At the LAK level, tetragonal CdCeCuO₄ (#107) shows a computed band gap of 0.00 eV.
At the r2SCAN level, MgZnSn4O10 (Amm2) (+2% biaxial strain in the (001) plane) shows a computed band gap of 1.92 eV.
At the GW (G0W0 from PBE) level, monoclinic Li₂P₃ (#12) shows a computed band gap of 1.43 eV.
According to r2SCAN, orthorhombic O₉Pb₃SnTi₂ (#65) (at a pressure of 4.5 GPa) has a computed band gap of 2.72 eV.
At the GW (G0W0 from LDA) level, cubic perovskite GeO₃Ti (remark: doubtful: the step to a band edge, which was taken from another method's bands, may not hold here) shows a computed band gap of 3.20 eV.
At the HSE06@PBE level, Hf3SnO8 (I-42m) shows a computed band gap of 5.43 eV.
According to PBE, orthorhombic GeO₈SiZr₂ (#35) (in the unit cell of Zr₂TiSiO₈) has a computed band gap of 2.38 eV.
According to GW (G0W0 from PBE), tetragonal HfO₂ (hafnium dioxide) (#137) has a computed band gap of 6.34 eV. When HfO2 (phase not stated) is measured, the band gap is 6.0 eV (gate dielectric).
At the GW (G0W0 from PBEsol) level, wurtzite beryllium monoxide shows a computed band gap of 10.14 eV. Measurements on BeO (P63mc) find a band gap of 10.6 eV.
At the GW (G0W0 from PBE) level, tetragonal BaHf₂O₆Sr (#123) shows a computed band gap of 5.28 eV.
At the PBEsol level, hexagonal AlC₄SiW₆ (#187) shows a computed band gap of 0.00 eV.
At the HSE06@PBE level, HfZrS3Se (P3m1) (+2.4% biaxial strain in the (0001) plane) shows a computed band gap of 1.64 eV.
At the r2SCAN level, hexagonal AlCoN₂Ti₄ (#187) (under uniaxial strain of +3% in the [0001] direction, other dimensions fixed) shows a computed band gap of 0.00 eV.
At the HSE06@PBE level, CaSrSn2O6 (P4/mmm) (at 4 GPa) shows a computed band gap of 3.69 eV.
At the rSCAN level, tetragonal Bi₂GeTe₄ (#119) shows a computed band gap of 0.00 eV. Measurements on Bi2GeTe4 (R-3m) find a band gap of 0.23 eV.
According to HSE06@PBE, beta-zinc metaphosphate (uniaxial [100] strain of -1%) (remark: doubtful: the step to a band edge, which was taken from another method's bands, may not hold here) has a computed band gap of 6.88 eV.
At the HSE06 level, BaCaRe2H18 (P-3m1) (+3.6% uniaxial strain along [0001]) shows a computed band gap of 4.69 eV.
At the r2SCAN level, a nanosheet of MnCl₂ (manganese dichloride) shows a computed band gap of 2.87 eV.
According to PBEsol, monoclinic ordered W₀.₇₅Mo₀.₂₅O₃ (#8) (uniaxial [100] strain of +2.4%) has a computed band gap of 1.37 eV.
According to r2SCAN, cubic tripotassium bismuthide (under uniaxial strain of +2% in the [110] direction, other dimensions fixed) has a computed band gap of 0.64 eV.
At the PW91 level, orthorhombic MoW₂ (#69) (in the unit cell of TaW₂) shows a computed band gap of 0.00 eV.
At the GW (G0W0 from PBE) level, LiCNS (P63mc) shows a computed band gap of 7.14 eV.
According to B3LYP, tetragonal lead titanium oxide has a computed band gap of 3.59 eV.
According to rev-vdW-DF2, hexagonal AlCoGeN (#187) (at a pressure of 1.5 GPa) has a computed band gap of 0.00 eV.
At the PBE level, orthorhombic tungsten diphosphide (uniaxial [010] strain of -1%) shows a computed band gap of 0.00 eV. Experimentally, unstrained WP2 (Cmc21) has a band gap of 0 eV (a metal, no gap).
According to HSE06@PBE, monoclinic ordered Hf₀.₅Zr₀.₅O₂ (#7) has a computed band gap of 6.04 eV.
At the r2SCAN level, orthorhombic ordered Sn₀.₅Si₀.₅O₂ (#20) (uniaxial [100] strain of +2.4%) shows a computed band gap of 3.51 eV.
According to revPBE, CdMg2O3 (P3m1) has a computed band gap of 1.12 eV.
At the PBEsol level, cubic MnSn (#198) (in the unit cell of MnGe) shows a computed band gap of 0.00 eV.
At the revPBE+D3(BJ) level, monoclinic AlAs₄BGa₂ (#6) (under uniaxial strain of +1.5% in the [100] direction, other dimensions fixed) shows a computed band gap of 0.47 eV.
At the PBEsol0 level, rhombohedral BiKTe₂ (#166) shows a computed band gap of 2.15 eV.
At the r2SCAN level, orthorhombic As₂Ga₄PSb (#25) shows a computed band gap of 0.65 eV.